When orthorhombic rubidium perchlorate is calculated with DD-RSH-CAM with spin-orbit coupling, the theoretical band gap is 11.59 eV.

We ran HSE06 on monoclinic In2AuCuTe2Se2 (space group C2, monoclinic) and found that its theoretical band gap is 0.32 eV.

We ran r²SCAN on orthorhombic MoScGe (space group Pnma, orthorhombic) and found that its theoretical band gap is 0.00 eV.

We ran r²SCAN+U on GaCrF6 (space group R-3) and found that its theoretical band gap is 3.60 eV.

When monoclinic ZnN2H4Te (space group P21, monoclinic) is calculated with HSE06, the theoretical band gap is 3.34 eV.

When Hf3SiO8 (space group I-42m) is calculated with an optimally tuned hybrid with spin-orbit coupling, the theoretical band gap is 7.07 eV.

We ran an optimally tuned hybrid with spin-orbit coupling on CuMg2AlSe4 (space group I-42m) and found that its theoretical band gap is 3.19 eV.

Measurements on Sb2Te2Se (R-3m) find a band gap of 0.34 eV (296 K, optical transmission). We ran QSGW on tetradymite-type Sb2Te2Se and found that its theoretical band gap is 0.44 eV.

We ran HSE06 on monoclinic Sc2PbTe4 (space group C2/m, monoclinic) and found that its theoretical band gap is 0.77 eV.

We ran r²SCAN on orthorhombic Ga3Hf2Sc (space group Imm2, orthorhombic) and found that its theoretical band gap is 0.00 eV.

When hexagonal Be3SrO4 (space group P-62c, hexagonal) is calculated with HSE06, the theoretical band gap is 5.73 eV.

When monoclinic In2MgCu2S5 (space group Cm, monoclinic) is calculated with HSE06, the theoretical band gap is 1.30 eV.

Experiment gives Tl2O3 (avicennite, Ia-3) a band gap of 1.6 eV. When rhombohedral thallium sesquioxide (Tl2O3) (space group R-3c, rhombohedral) is calculated with HSE06, the theoretical band gap is 0.00 eV.

In experiments on TiOBr (Pmmn), the band gap is 1.65 eV. When orthorhombic titanium oxybromide (TiOBr) (space group Pmmn, orthorhombic) is calculated with r²SCAN+D4, the theoretical band gap is 0.31 eV.

As measured, HfSe3 (P21/m) has an optical gap of 1.02 eV (ZrSe3 type, diffuse reflectance spectroscopy). We ran HSE06 on monoclinic hafnium triselenide (HfSe3) (space group P21/m, monoclinic) and found that its theoretical band gap is 0.94 eV.

When La5N4Cl (space group C2/m) is calculated with vdW-DF3-opt2, the theoretical band gap is 0.00 eV.